DFT results

crystal  symmetry  case  theory  result  expt.
B2NP  Pmc21, #26  -  DFT-PBEsol  calculated density 3.222 g/cm^3; average nearest-neighbor distance 1.690 Å; lattice parameter along the a axis 2.869 Å; lattice parameter b 5.021 Å; c-axis lattice parameter 4.765 Å; average B-site bond length (2 nearest neighbors) 1.641 Å  -
HfTi2C3  I4/mmm, #139  -  DFT (r2SCAN)  B_0 249 GPa  -
BaCd2Sb2  P-3m1, #164  on the lattice of SrCd2Sb2  DFT-PBEsol  calculated bandgap 0.0 eV  -
BeCdSeTe  Pmm2, #25  -  DFT-PBEsol  mean atomic volume 25 Å3/atom  -
TaNbC2  P4/mmm  -  revPBE  density of states within about 0.2 eV of the Fermi energy 0.329 states/eV per atom; avg. Fermi velocity v_F 8.643 10⁵ m/s  -
alpha-aluminum hydride  -  -  PBE0  calculated lowest direct bandgap 4.573 eV  optical gap = 3.72 eV (powder, UV-vis diffuse reflectance absorption edge)
zinc-blende ZnS  F-43m  +1.5% uniaxial strain along [001]  HSE06@PBE  calculated bandgap 3.4 eV  unstrained ZnS (zincblende, F-43m): band gap = 3.54 eV (300 K, direct)
ZnAl2Se4  I-4  on the lattice of CdAl2Se4  DFT (r2SCAN)  calculated lowest direct bandgap 2.543 eV  unstrained ZnAl2Se4 (I-4): band gap = 3.52 eV (13 K, optical energy gap)